First-principles data

Ge6Si [#12], (1 0 0) facet, H-passivated thin film, t = 16.3 Å
functional: LDA
electron affinity: 3.7 eV

diamond cubic Si [#227], (1 1 1) facet, H-passivated thin film, t = 18.9 Å
functional: r²SCAN
electron affinity: 3.8 eV

BiSbTe3 [#160], two-dimensional structure, 1 layer thick
functional: PBEsol+D3(BJ)
electron affinity: 4.2 eV

BaSrCuO2Br [R3m], (11-20) surface, 8.2 Å film
functional: PBE
electron affinity: 1.6 eV

InGaAl2N4 [#156], (11-20) facet, 6.5 Å thin film
functional: PBE
electron affinity: 4.1 eV

molybdomenite (PbSeO3), (0 0 1) facet, 19.2 Å thin film
functional: LDA
electron affinity: 3.1 eV

LiZnSb [#186], (11-20) facet, 8.7 Å thin film
functional: HSE06@PBE
electron affinity: 3.1 eV

CsLiS [#194], (11-20) facet, 8.5 Å thin film
functional: PBE
electron affinity: 1.5 eV

BiSbSe3, sheet
functional: HSE06
electron affinity: 4.9 eV

CuTe2Cl [#14], two-dimensional structure, 1 layer thick
functional: LDA
electron affinity: 4.4 eV

alpha-SnSe [#62], two-dimensional structure, 1 layer thick
functional: rVV10
electron affinity: 3.5 eV
lab value: SnSe (orthorhombic (GeS-type, Pnma)): electron affinity = 4.03 eV ((100) face, photoemission plus optical absorption)

Ga3Al2As2Sb3 [#8], (0 1 0) facet, 8.4 Å thin film
functional: PBEsol
electron affinity: 4.1 eV

wurtzite AlAs [#186], (10-10) facet, 7.0 Å thin film
functional: HSE03
electron affinity: 3.6 eV
lab value: AlAs (F-43m): electron affinity = 3.5 eV (300 K)

MgPbO2 [#99], two-dimensional structure, N = 2 layers
functional: LDA
remark: doubtful
electron affinity: 2.1 eV

CdI2, two-dimensional structure, at an in-plane biaxial strain of +2.25%
functional: HSE06@PBE
electron affinity: 3.5 eV

KAg2SbTe4 [#121], (1 0 0) facet, 18.3 Å thin film
functional: PBEsol
electron affinity: 4.2 eV